Simulation summary

formula & symmetry & case & method & remark & result & measured \\
\hline
ordered Ba0.5Sr0.5Te & P4/mmm & - & PET-OMat-S+D3(BJ) (machine-learned potential) & - & ΔE_mix vs. Fm-3m BaTe and Fm-3m SrTe 25.36 meV per atom & - \\
HfPt2SeTe5 & P3m1 & P substituting for Te (site 4 of 5), 1 in 20 & PBE+D3(BJ) & - & density of states within about 0.4 eV of the Fermi energy 0.311 states/eV per atom & - \\
CdSb(0 1 0) & Pbca & 8.4 Å thick layer & PBEsol & - & ionization energy 4.52 eV & - \\
Ga2InP3 & Cm & substitutional As on the P site (next to 3 Ga and 1 In), in-plane biaxial strain of -3.6%, (11-20) orientation (pseudocubic {110}), 1-in-12 substitution & PET-OMAD-S (machine-learned potential) & - & substitutional energy 0.16 eV & - \\
ordered Hf0.5Zr0.5S2 & C2/m & - & PET-OMAD-S+D3(BJ) (machine-learned potential) & - & formation energy -1.71 eV per atom & - \\
ordered Ta0.5Nb0.5AsSb & Cm & - & PET-OMat-S (machine-learned potential) & - & Hill shear modulus 67.34 GPa; Young's modulus (Voigt–Reuss–Hill average) 166.5 GPa; highest zone-center phonon frequency of the computed cell 253.7 cm^-1 & - \\
zincblende AlP & F-43m & neutral Al interstitial, 54-atom supercell & PBE & - & maximum atomic displacement in the host lattice 0.099 Å & - \\
Ga2CuAgO4 & P-6m2 & - & r2SCAN & - & calculated widest gap in the density of states around E_F 0.696 eV; calculated HOMO-LUMO gap 0.696 eV & - \\
FeSb2 & Pnnm & (001) surface, 8.3 Å film & PBEsol & - & density of states within about 0.2 eV of the Fermi energy 0.991 states/eV per atom; spin polarization P close to the Fermi level -38.48 %; maximum site-projected spin moment 2.302 μ_B & - \\
IrPtGeSi(1 0 0) & Pmn2_1 & 3.6 Å thick layer & PET-OMAD-S (machine-learned potential) & - & surface energy 1.32 J/m^2 & - \\
Ti2CSi & Pmn2_1 & - & PBEsol & doubtful: it includes the strain energy of another functional's geometry & formation energy -0.63 eV per atom & - \\
Al2GaSb2As & Imm2 & - & r2SCAN & - & average volume per atom 27.1 Å³ per atom & - \\
Al5Ag2Co & P-3m1 & substitutional Ga on the Al site (next to 3 Ag and 9 Al), 1 of 20 replaced & PET-OMat-S (machine-learned potential) & - & substitutional energy 0.06 eV & - \\
1T-PtSe2 & P-3m1 & 2D form, 5-layer & PBE+D3(BJ) & - & vacuum work function 4.79 eV & - \\
Janus SnSSe & P3m1 & sheet, 1 layer & r2SCAN+rVV10 & doubtful & ionization energy 6.32 eV & - \\
TaSiC2 & P3m1 & substitutional As on the C site (site 4 of 6), 1 of 18 replaced & PBE & - & density of states within about 0.4 eV of the Fermi energy 0.367 states/eV per atom & - \\
Zn3S2Se(11-20) & R3m & 3.9 Å thick layer & PBEsol & - & ionization energy 6.13 eV & - \\
ordered W0.5Mo0.5Te2 & P-6m2 & neutral vacancy on the Te sublattice (next to 3 W), 24-atom supercell, referenced to the pure elements & rVV10 & - & defect formation energy 2.66 eV & - \\
monoclinic ZrO2(0 0 1) & - & 5.2 Å thick layer & PBE & - & electron affinity 2.92 eV & ZrO2 (phase not stated): electron affinity 2.5 eV \\
Hf2ZrGeSi2N8 & C2 & - & PBE & - & calculated energy band gap 1.78 eV & - \\
Al5GeH18 & Cm & dopant pair: middle & rSCAN & - & calculated widest gap in the density of states around E_F 1.291 eV; calculated HOMO-LUMO gap 1.291 eV & - \\
Pt4FeY & P-6m2 & - & r2SCAN & - & density of states within about 0.4 eV of the Fermi energy 0.786 states/eV per atom; spin polarization P close to the Fermi level -21.22 %; maximum site-projected spin moment 3.213 μ_B & - \\
NbSe2 & P6_3/mmc & 2D form, 4-layer & SCAN & - & vacuum work function 5.67 eV & NbSe2 (P63/mmc): work function 5.9 eV \\
NbVAs4 & Cm & (010) surface, 10.1 Å film & WC & doubtful: it includes the strain energy of another functional's geometry & surface energy 1.72 J/m^2 & - \\